[r2SCAN+rVV10] CuIn31Te16S32 (space group Cm): theoretical bandgap = 0.29 eV
[r2SCAN+rVV10] YZn2 (space group Fd-3m): elongation of the crystal's equilibrium form = 1, Wulff shape flatness = 1, Wulff-averaged surface energy = 1.435 J/m^2, energy of formation for a particle 5 nanometres in size = -0.181 eV/atom, sphericity of the equilibrium crystal shape = 0.98
[r2SCAN+U] 1T-Li2NiO2: shear elastic modulus = 83 GPa, Young modulus = 206 GPa
[r2SCAN+U] SrZnNi(PO4)2 (space group P-1), neutral O vacancy: total magnetic moment difference (cell with one vacancy minus perfect cell) = 0.00 μB
[the study of a defect (r2SCAN, against HSE06's band edges, with one trapped carrier's self-interaction removed)] LaY3O6 (space group Ia-3), interstitial fluorine atom: energy of formation of the defect with the Fermi energy at the gap centre, in the growth limit that favours it = -0.13 eV, energy to form the interstitial from its elemental reservoir at a mid-gap Fermi level = -3.95 eV
[DFT (r2SCAN)] Ruddlesden-Popper distrontium titanate (space group I4/mmm), spin-restricted: density = 5.01 g/cm^3, energy of cohesion = 6.15 eV/atom [expt.: Sr2TiO4 (I4/mmm): density = 4.7 g/cm³]
[G₀W₀@r2SCAN, before the exciton] dipotassium tetrathionate (space group Cc): theoretical G₀W₀ quasiparticle gap (excitonic effects neglected) = 6.55 eV
[DFT (r2SCAN)] weberite-type cadmium pyroantimonate: magnetic moment = 0.00 μ_B/atom
[r2SCAN+rVV10] ScPd5Sn (space group P4/mmm): bulk modulus B0 = 153 GPa
[DFT (r2SCAN)] Li24CoNb7O32 (space group Cm): magnetic moment = 0.00 μ_B/atom
[DFT (r2SCAN)] niobium(IV) fluoride (space group I4/mmm), (102) slab: specific surface energy = 0.28 J/m^2
[r2SCAN+rVV10] La2CdBi4 (space group P-4m2): bulk modulus B0 = 52 GPa
[DFT (r2SCAN)] V4Cr5 (space group I4/mmm): heat of formation = 0.06 eV/atom
[r2SCAN+rVV10] Sr5Mo2N7 (space group P-1): mean atomic volume = 17.6 Å3/atom [expt.: volume = 17.53 Å³/atom (diffraction)]
[r2SCAN+U+rVV10] Ti8O13 (space group R-3): theoretical bandgap = 1.04 eV
[r2SCAN+rVV10] CsAu2Bi2 (space group I4/mmm), (103) surface: vacuum work function = 3.59 eV
[DFT (PBEsol)] MgIn7Nb8F48 (space group R-3): theoretical bandgap = 0.00 eV
[DFT (r2SCAN)] Nb4GaC2 (space group P63/mmc), (20-23) slab: specific surface energy = 2.58 J/m^2
[DFT (r2SCAN)] TiCd (space group P4/nmm), (001) slab: vacuum work function = 4.04 eV
[r2SCAN+rVV10] germanium ditelluride (space group Fdd2): magnetic moment = 0.00 μ_B/atom
[DFT (r2SCAN)] PrMnSi (space group P4/nmm): heat of formation = -0.59 eV/atom
[DFT (r2SCAN)] rock salt yttrium monobismuthide: mean atomic volume = 31.6 Å3/atom
[DFT (r2SCAN)] La3Pd6Ga2 (space group Im-3m): heat of formation = -0.84 eV/atom
[DFT (r2SCAN)] Hf2ZrNi4Si4 (space group Immm): bulk modulus B0 = 187 GPa
[hybrid DFT (HSE06)] BaPdP2O7 (space group P-1): theoretical bandgap = 3.56 eV
[the study of a defect (r2SCAN, against HSE06's band edges)] aluminium tantalate (space group C2/m), iron substitutional on aluminum: energy of formation of the defect with the Fermi energy at the gap centre, in the growth limit that favours it = 0.44 eV
[DFT (PBEsol)] Y4N3 (space group R-3m): bulk modulus B0 = 115 GPa
[DFT (r2SCAN)] scandium monophosphide (space group P63/mmc): mean atomic volume = 19.1 Å3/atom [expt.: ScP (Fm-3m): volume = 18.74 Å³/atom (diffraction)]
[DFT (r2SCAN)] NdFe4B4 (space group P42/n) (remark: 4f moments left out): magnetic moment = 0.00 μ_B/atom [expt.: NdFe4B4 (phase not stated): saturation moment per atom = 0.189 μB (4.2 K, magnetisation in 1.8 T)]
[DFT (r2SCAN)] AgSbTeO6 (space group P-31c): density = 6.06 g/cm^3, ΔE vs. competing phases = -23 meV/atom, energy of cohesion = 3.82 eV/atom
[r2SCAN+rVV10] SrAgTeF (space group P4/nmm): heat of formation = -2.17 eV/atom
[DFT (r2SCAN)] Sc3Ge7 (space group Cmmm): magnetic moment = 0.00 μ_B/atom